{"compound": "La₂CdCl₈", "space_group": "C2/m", "method": "r²SCAN+rVV10", "volume [Å³ per atom]": 27}
{"compound": "(Ni₀.₇₅Mg₀.₂₅)₂GeO₄", "space_group": "Fd3̄m", "system": "random alloy", "method": "r²SCAN+U", "volume [Å³ per atom]": 10}
{"compound": "Ca₂NBr", "space_group": "R3̄m", "method": "r²SCAN", "volume [Å³ per atom]": 20}
{"compound": "CdZnSi₂As₄", "space_group": "I4̄", "method": "r²SCAN", "volume [Å³ per atom]": 23}
{"compound": "Bi₆VO₁₂", "space_group": "R3̄", "method": "r²SCAN", "volume [Å³ per atom]": 15}
{"compound": "CuNbO₃", "space_group": "C2/m", "method": "r²SCAN", "volume [Å³ per atom]": 14, "measured": "volume = 13.54 Å³/atom (diffraction)"}
{"compound": "Gd0.75Er0.25VO4", "space_group": "I41/amd", "system": "random alloy", "method": "r²SCAN", "volume [Å³ per atom]": 14}
{"compound": "AuGaI₂Br₂", "space_group": "P1", "method": "r²SCAN+rVV10", "volume [Å³ per atom]": 35}
{"compound": "CuW₀.₈₇₅Mo₀.₁₂₅O₄", "space_group": "P1̄", "system": "random alloy", "method": "r²SCAN", "volume [Å³ per atom]": 11}
{"compound": "trirutile CoTa₂O₆", "method": "r²SCAN+U", "volume [Å³ per atom]": 11, "measured": "volume = 11.43 Å³/atom (diffraction)"}
{"compound": "Tb₃Pd₇P₄", "space_group": "C2/m", "method": "r²SCAN", "volume [Å³ per atom]": 17}
{"compound": "W0.25Mo0.75", "space_group": "Im-3m", "system": "random alloy", "method": "r²SCAN", "volume [Å³ per atom]": 16}
{"compound": "TiAlGa (50% Ga)", "space_group": "P4/mmm", "system": "random alloy", "method": "r²SCAN", "volume [Å³ per atom]": 16}
{"compound": "W₂SeS₃", "space_group": "P6̄m2", "method": "r²SCAN+rVV10", "volume [Å³ per atom]": 19}
{"compound": "BaAlGe", "space_group": "P-6m2", "method": "r²SCAN", "volume [Å³ per atom]": 28}
{"compound": "Y₀.₄₇₆Hf₀.₅₂₄NiAl", "space_group": "P6̄2m", "system": "random alloy", "method": "r²SCAN", "volume [Å³ per atom]": 17}